{"formula": "Co4Sn6Te3S3", "sg": "R3", "case": "(01-12) surface, no spin", "xc": "r2SCAN", "remark": "may be polar", "surface formation energy [J/m^2]": 0.82}
{"formula": "hexagonal SrIn2AsP", "sg": "P63mc", "xc": "G0W0 with spin-orbit coupling", "calculated bandgap energy [eV]": 0.75}
{"formula": "rhombohedral Ca2Pt3O8", "sg": "R-3m", "xc": "r2SCAN, at 300 K with vibrations", "vibrationally corrected r²SCAN volume at 300 K [Å3/atom]": 13.33, "lab value": "volume = 13.13 Å³/atom (diffraction)"}
{"formula": "cubic Mg4RhCu6Si6", "sg": "Im-3m", "xc": "PBEsol", "ΔHf [eV per atom]": -0.21}
{"formula": "SrAc2H4S2", "sg": "I4/mmm", "xc": "r2SCAN", "ΔHf [eV per atom]": -1.42}
{"formula": "trigonal Li2VHO2", "sg": "P-3m1", "xc": "HSE06, on the structure from r2SCAN", "high-frequency dielectric constant": 4.20}
{"formula": "monoclinic NbSe2I2", "sg": "C2/m", "case": "temperature: 300", "xc": "Boltzmann equation in r2SCAN+rVV10", "mean κ_lat at T = 300 K obtained by solving the phonon Boltzmann equation with r2SCAN force constants [W/mK]": 2.66, "300 K lattice thermal conductivity (LTC) in the lowest-κ direction from r2SCAN Boltzmann transport calculations [W/mK]": 0.69, "ratio of κL in the most conductive direction to that in the least conductive at 300 K (Boltzmann transport, r²SCAN)": 6.07, "average phonon broadening relative to mode frequency at 300 K from the BTE with the r2SCAN functional [%]": 1.56, "relative coherence contribution to the lattice thermal conductivity at 300 K (BTE, r2SCAN) [%]": 2.70}
{"formula": "rhombohedral AlCr(BO3)2", "sg": "R-3", "case": "temperature: 300, grain: 20", "xc": "Boltzmann equation in r2SCAN", "average phonon broadening relative to mode frequency at 300 K from the BTE with the r2SCAN functional [%]": 0.56, "relative coherence contribution to the lattice thermal conductivity at 300 K (BTE, r2SCAN) [%]": 0.81}
{"formula": "BaNbO2N", "sg": "P31", "case": "start: r²SCAN", "xc": "GW (G₀W₀@r2SCAN)", "calculated bandgap energy [eV]": 3.10, "lab value": "BaNbO2N (Pm-3m): optical gap = 1.82 eV (powder, 298 K, absorption onset, UV-Vis reflectance)"}
{"formula": "tetragonal ZnCoS2", "sg": "P-4m2", "xc": "HSE06", "calculated bandgap energy [eV]": 3.36}
{"formula": "trigonal MgZrIrGa", "sg": "P-3", "xc": "r2SCAN", "shear elastic modulus [GPa]": 35, "modulus of elasticity [GPa]": 94}
{"formula": "Heusler Fe2TiSn", "xc": "r2SCAN+rVV10", "ΔHf [eV per atom]": -0.12}
{"formula": "trigonal Pb3Bi2Te6", "sg": "P3112", "xc": "r2SCAN+rVV10", "static k value": 253.8}
{"formula": "rhombohedral B3P2S", "sg": "R-3m", "xc": "HSE06+D3", "calculated direct gap Eg^dir [eV]": 1.68, "mass per unit volume [g/cm3]": 2.92, "energy above the convex hull of competing phases [meV/atom]": 90}
{"formula": "YPSe4", "sg": "P-1", "xc": "HSE06", "calculated bandgap energy [eV]": 1.99}
{"formula": "trigonal SnGeSb2Te2", "sg": "P3m1", "case": "(11-20) slab", "xc": "r2SCAN+rVV10", "surface formation energy [J/m^2]": 0.54}
{"formula": "trigonal Rb2TeO3", "sg": "P-3", "xc": "r2SCAN", "mass per unit volume [g/cm3]": 4.18, "energy above the convex hull of competing phases [meV/atom]": -108, "cohesive energy [eV per atom]": 3.66}
{"formula": "trigonal Sc2RhTa3O6F12", "sg": "P-3", "xc": "HSE06", "calculated bandgap energy [eV]": 4.59}
{"formula": "C1b MnAuSn", "case": "(311) slab", "xc": "r2SCAN", "surface formation energy [J/m^2]": 1.08}
{"formula": "triclinic Hg3Re8Se16", "sg": "P-1", "xc": "r2SCAN+rVV10", "mass per unit volume [g/cm3]": 9.08, "energy above the convex hull of competing phases [meV/atom]": 26, "cohesive energy [eV per atom]": 4.43}
{"formula": "monoclinic Cs6Rb2HfSnO8", "sg": "P21", "xc": "r2SCAN", "ΔHf [eV per atom]": -1.93}
{"formula": "tetragonal ScNb3O", "sg": "P4/mmm", "xc": "PBEsol", "shear elastic modulus [GPa]": 55, "modulus of elasticity [GPa]": 149}
{"formula": "orthorhombic Li2TiO3", "sg": "Fddd", "xc": "r2SCAN+U", "shear elastic modulus [GPa]": 82, "modulus of elasticity [GPa]": 202}
{"formula": "TiSnO4", "sg": "Cmmm", "xc": "DD-r2SCANH with spin-orbit coupling", "calculated bandgap energy [eV]": 3.95}